compound  space group  case  functional  remark  result  measured
dhcp aluminum  -  -  rev-vdW-DF2  -  density of states within about 0.2 eV of the Fermi energy 0.407 states/eV per atom; average electron speed at the Fermi level 13.04 10⁵ m/s  -
In₃Ge (indium germanide)  No. 225  -  DFT-PBE  doubtful: the k-mesh, or the interpolation on it, may be too coarse  density of states within about 0.2 eV of the Fermi energy 0.383 states/eV per atom; average electron speed at the Fermi level 12.03 10⁵ m/s  -
Ge₃Si₃N₈  No. 166  biaxially strained by +1% in the (0001) plane  PBE+D3(BJ)  -  average electron effective mass 0.36 m₀  -
TaMoS₄ (tantalum molybdenum sulfide)  -  nanosheet, +1.5% in-plane biaxial strain  DFT-PBE  -  workfunction 6.00 eV  -
MnFeNi6  Cmmm  -1.5% biaxial strain in the (001) plane  r2SCAN+rVV10  -  calculated VBM–CBM gap 0.00 eV  -
MnCoSi (manganese cobalt silicide)  No. 62  -  DFT (LDA)  -  volume 10.9 Å3/atom  volume = 12.34 Å³/atom (diffraction)
C15 ZrFe2  Fd-3m  -  DFT (r2SCAN)  -  magnetic moment 1.16 μB/atom  saturation moment per atom = 1.047 μB (4.2 K, saturation magnetization)
InGaNAs  Pm  -  r2SCAN+D3(BJ)  -  density of states within about 0.4 eV of the Fermi energy 0.095 states/eV per atom  -
RbSmFeS₃ (rubidium samarium iron sulfide)  No. 63  -  DFT-PBE  4f levels left out  calculated Eg sampled on the k-grid (possibly larger than the full-zone gap, set to 0 when less than 0.1 eV) 0.00 eV  -
scandium oxide (Sc₂O₃)  No. 160  -0.5% uniaxial deformation along [11̄00]  PET-OMat-S+D3(BJ) (machine-learned potential)  -  E_strain 0.131 meV atom⁻¹; axial stress under uniaxial loading (tensile positive) -0.702 GPa  -
tantalum pentoxide (Ta₂O₅)  No. 65  initially P2/m  RPBE  -  volume 14.4 Å3/atom  Ta2O5 (Pmmm): volume = 12.73 Å³/atom (diffraction)
LiCuH₂ (lithium copper hydride)  No. 122  -  DFT-PBE  doubtful  hole eff. mass (directional harmonic avg.) 0.869 m₀  -
CrTe2  Pa-3  spins alternating (001) planes  DFT-PBEsol  -  crystallographic density Dx 7.499 g/cm^3; mean nearest-neighbour (NN) spacing 2.666 angstrom  -
Ti2Si3C5  R3m  -  DFT (r2SCAN)  -  calculated VBM–CBM gap 1.22 eV  -
TiTaRu2  Fm-3m  -  DFT-PBE  -  VRH Poisson's ratio 0.357; speed of sound (longitudinal, polycrystalline) 5.340 km s⁻¹; speed of sound (shear waves, polycrystal) 2.515 km s⁻¹; Debye temperature from elastic constants 339.3 K  -
velikite (Cu₂HgSnS₄)  -  -  DFT-PBE  -  volume 22.0 Å3/atom  -
BiCuSeO  No. 129  -  PET-OMat-S (machine-learned potential)  -  lowest Γ-point phonon frequency excluding acoustic modes (imaginary reported as negative) 45.40 cm⁻¹  -
CdMnS₂ (cadmium manganese sulfide)  No. 156  lattice parameters set to CdMnSe₂ values  SevenNet-0 (machine-learned potential)  without LO-TO splitting  top zone-centre optical mode 231 cm⁻¹  -
δ-titanium nitride  -  biaxially strained by -1% in the (110) plane  DFT (r2SCAN)  -  density of states within about 0.2 eV of the Fermi energy 0.389 states/eV per atom; average electron speed at the Fermi level 7.549 10⁵ m/s  -
Zn₄Bi₃Sb (zinc bismuth antimonide)  No. 187  -  DFT-PBEsol  -  density of states within about 0.2 eV of the Fermi energy 0.364 states/eV per atom  -
GaAl₅N₆ (gallium aluminum nitride)  No. 157  +2% (112̄0) biaxial strain, out-of-plane dimension fixed  PBEsol+D3  -  calculated Eg (direct) 3.378 eV  -
Nb₃AlCN₃  No. 25  -  PET-OMat-S (machine-learned potential)  -  volume 10.7 Å3/atom  -
cubic titanium carbide  -  -  DFT-PBEsol  -  volume 9.9 Å3/atom  volume = 10.13 Å³/atom (diffraction)
WPtS₂Se₂  No. 164  -  revPBE  doubtful: it includes the strain energy of another functional's geometry  heat of formation -0.18 eV/atom  -